Simulation summary

- L1₂-ordered Pt₃Ag, [001] axis strained uniaxially by -3%: DFT-r2SCAN V/N 16 Å^3/atom [expt.: unstrained Pt3Ag (Pm-3m): volume 14.83 Å³/atom (diffraction)]
- Hg₄S₂SeTe in P1, P1 configuration, 58% heteroatomic pairs: Stillinger-Weber (force field) V/N 28 Å^3/atom
- calcium platinum oxide (Ca₄PtO₆) in R3̄c: SevenNet-l3i5 (machine-learned potential) V/N 13 Å^3/atom [expt.: volume 12.87 Å³/atom (296 K, diffraction)]
- iron sulfide (FeS) in P4/nmm: DFT (LDA) V/N 15 Å^3/atom [expt.: volume 17.03 Å³/atom (298 K, diffraction)]
- Al3Co in Imm2: MACE-MPA-0 (machine-learned potential) V/N 14 Å^3/atom
- gray selenium (Se): DFT (LDA) V/N 24 Å^3/atom [expt.: volume 27.26 Å³/atom (diffraction)]
- TaW₂Mo intermetallic in P2/m, +0.75% isotropic strain within the (001) plane: MACE-MPA-0 (machine-learned potential) V/N 17 Å^3/atom
- antifluorite Na₂Te: DFT-PBE V/N 33 Å^3/atom [expt.: volume 32.60 Å³/atom (diffraction)]
- PtPdF8 in C2: PET-MAD-S 1.6 (machine-learned potential) V/N 13 Å^3/atom
- Ga4PAsSb2 in Pm, +2.4% uniaxial strain along [100]: PBE+D3 V/N 26 Å^3/atom
- Ga5AlN5P in Cm: DFT-PBE V/N 13 Å^3/atom
- LaYO3 in R-3c: DFT-r2SCAN V/N 15 Å^3/atom
- Y2O2Se in P-3m1: DFT-PBEsol V/N 17 Å^3/atom
- MgSiN₂ in P3m1: DFT-PBE V/N 11 Å^3/atom
- Co₅Pd intermetallic in P3̄m1: EAM (force field) V/N 12 Å^3/atom
- SbNb₂AsO₁₀ in Pm, +3.6% isotropic strain within the (001) plane: DFT-PBE V/N 14 Å^3/atom
- vacancy-ordered double perovskite SnRb₂Cl₆: MACE-MPA-0 (machine-learned potential) V/N 32 Å^3/atom [expt.: volume 28.94 Å³/atom (diffraction)]
- niobium molybdenum oxide (NbMoO₅) in Amm2, +1.2% isotropic strain within the (001) plane: DFT-PBEsol V/N 14 Å^3/atom
- scandium indium gallium nitride (Sc₂In₂GaN₅) in R3m, +1.5% isotropic strain within the (0001) plane: DFT (LDA) V/N 11 Å^3/atom
- titanium niobium vanadium nitride (TiNbVN₃) in Imm2, +1.5% isotropic strain within the (100) plane: DFT (LDA) V/N 9 Å^3/atom
- NiCuAl₂ intermetallic in P4/mmm, [001] axis strained uniaxially by +1%: DFT-r2SCAN V/N 12 Å^3/atom
- AgLuPF in R3m, pressurized to 4 GPa: SevenNet-l3i5+D3(BJ) (machine-learned potential) V/N 15 Å^3/atom
- TiSi₄C₅ in R3m, +1% isotropic strain within the (0001) plane: GFN1-xTB (tight binding) V/N 11 Å^3/atom
- potassium lithium niobium oxide (KLiNb₂O₆) in R32, pressurized to 4 GPa: SevenNet-0 (machine-learned potential) V/N 12 Å^3/atom
- Li₂CdPb intermetallic in Fm3̄m: DFT-r2SCAN V/N 20 Å^3/atom [expt.: volume 18.71 Å³/atom (diffraction)]
- KNa₃GdPb₆ intermetallic in P6₃/mmc: PBE+U V/N 33 Å^3/atom
- Hf₄CN₃ in Cmmm, [100] axis strained uniaxially by +1.5%: PET-MAD-S 1.6 (machine-learned potential) V/N 12 Å^3/atom
- WFe2 in P63/mmc: DFT-PBEsol (remark: doubtful) V/N 12 Å^3/atom
- L12 Pd₃Lu: PET-MAD-S 1.6 (machine-learned potential) V/N 17 Å^3/atom [expt.: volume 16.35 Å³/atom (diffraction)]
- zirconium tungsten carbide (ZrWC) in P4₂/mcm: PET-MAD-S 1.6 (machine-learned potential) V/N 13 Å^3/atom
- NbTaSi2 in P4/mmm: PET-MAD-S 1.6 (machine-learned potential) V/N 17 Å^3/atom
- ordered Zr₀.₂Hf₀.₈N in I4/m: DFT-PBEsol V/N 11 Å^3/atom